N2 Sr2 Zn1 [I4/mmm, No. 139], (100)-plane biaxial strain: +1% by PBEsol → electron effective mass m* 0.32 m0
GaAlO3 [Cc] by MACE-MPA-0 (machine-learned potential) → atomic volume 13.3 Å³ per atom
Hf3N4 [Fd-3m] by r2SCAN+D3(BJ) → average ε_∞ 8.026, long-wavelength index of refraction (isotropic average) 2.833, optical birefringence (extraordinary minus ordinary) 0.000
PbMg2S2Se [P3m1] by PBE → ΔE_f -0.97 eV/atom
La1 Li1 P2 Pb1 [Pmmm, No. 47] by PBE → mean density of states in a window of roughly ±0.2 eV centred on E_F 0.297 states/eV per atom
MoReS4, sheet, +1.2% biaxial strain in its plane by PBE → avg. NN distance r_NN 2.397 angstrom, height difference Δz between the highest and lowest atoms 3.216 angstrom, smallest first-neighbour distance of molybdenum 2.407 angstrom, distance from molybdenum to the furthest atom in its first coordination sphere 2.472 angstrom
Co1 Pd2 Si6 [Immm, No. 71] by PBE → electronic density of states at the Fermi level N(E_F) 0.187 states/eV per atom
zirconium(IV) sulfide (ZrS2), 2D sheet, biaxial in-plane strain ε = -1.5% by LDA → VBM depth below vacuum 6.37 eV
Cd1 Se1 Te1 Zn1 [P3m1, No. 156], uniaxially strained by -0.8% along [11-20] by SevenNet-0 (machine-learned potential) → lowest optical phonon frequency at Γ (imaginary shown as negative) 39.76 cm^-1
Ag1 Pt2 Zn1 [Pmmm, No. 47], (100)-plane biaxial strain: +1% by PBEsol → a-axis lattice constant 2.798 angstrom, cell length b 3.705 angstrom, lattice constant c 5.815 angstrom, mass per unit volume 15.52 g/cc, avg. NN distance r_NN 2.717 angstrom, smallest first-neighbour distance of platinum 2.693 angstrom
magnesium dibromide (MgBr2) [R-3m, No. 166], fixed MgCl2 cell by PBE+D3(BJ) → modulus of rigidity (Hill average) 25.15 GPa, Young's modulus (Voigt–Reuss–Hill average) 65.57 GPa, elastic stiffness coefficient c11 100.7 GPa, elastic stiffness coefficient c12 39.59 GPa, elastic stiffness coefficient c13 33.69 GPa
Sr6SiGeO2 [Pmma], +2.4% biaxial strain in the (001) plane by PBE → distance from germanium to the furthest atom in its first coordination sphere 3.339 angstrom, strain perpendicular to the (001) plane -1.268 %
MoPt5 [Cm], +3% biaxial strain in the (001) plane, other dimensions held by LDA → mean density of states in a window of roughly ±0.2 eV centred on E_F 1.015 states/eV per atom, energy difference ΔE with respect to the unstrained lattice 46.65 meV atom⁻¹, average in-plane stress (tensile positive) 15.87 GPa
zirconium(III) chloride (ZrCl3) [P6_3/mcm, No. 193], (11-20)-plane biaxial strain: +1% by PBE+D3(BJ) (remark: doubtful) → mean density of states in a window of roughly ±0.2 eV centred on E_F 0.395 states/eV per atom
Hf1 I8 Zr1 [P2, No. 3] by LAK → calculated E_g^dir 2.230 eV
Cd2 I6 Pb1 [R3m, No. 160] by PBE+D3(BJ) → a-axis lattice constant 4.323 angstrom, lattice constant c 62.26 angstrom, mass per unit volume 5.901 g/cc, avg. NN distance r_NN 3.082 angstrom
Al2 P1 Sb1 [P4/mmm, No. 123] by r2SCAN+D3(BJ) → atomic volume 19.6 Å³ per atom
Co1 Ni1 Ru1 Si6 [Imm2, No. 44] by PBEsol → a-axis lattice constant 3.787 angstrom, cell length b 5.529 angstrom, lattice constant c 11.49 angstrom, mass per unit volume 5.348 g/cc, avg. NN distance r_NN 2.318 angstrom
VGeSi [F222] by r2SCAN+rVV10 → atomic volume 13.4 Å³ per atom
PdNi3 [Cmmm] by PBE → magnetic moment 0.57 μB/atom [expt.: Ni0.75Pd0.25 (alloy, Fm-3m): saturation moment per atom = 0.59 μB]
cubic vanadium monocarbide by PBEsol → elastic stiffness coefficient c44 204.7 GPa, Poisson's ratio (Voigt–Reuss–Hill average) 0.212, isotropic aggregate V_P 10.35 km s⁻¹, aggregate shear-wave velocity V_S 6.254 km s⁻¹, elastic Debye temperature θ_D 1000 K [expt.: Poisson's ratio = 0.22 (cubic)]
Mo1 N2 Ti1 [P3m1, No. 156] by r²SCAN (remark: doubtful: it includes the strain energy of another functional's geometry) → relative energy taking the P-6m2 atomic ordering with 12% unlike-species pairs as zero -1.446 meV atom⁻¹
Al1 Fe1 Mn1 Sb1 [P2_1, No. 4], uniaxially strained by -3% along [001] by PBE → a-axis lattice constant 4.916 angstrom, cell length b 4.977 angstrom, lattice constant c 4.765 angstrom, mass per unit volume 7.394 g/cc, avg. NN distance r_NN 2.506 angstrom, smallest first-neighbour distance of aluminum 2.466 angstrom
Ge1 Si1 Sn2 [R3m, No. 160] by rSCAN → ΔE_f 0.20 eV/atom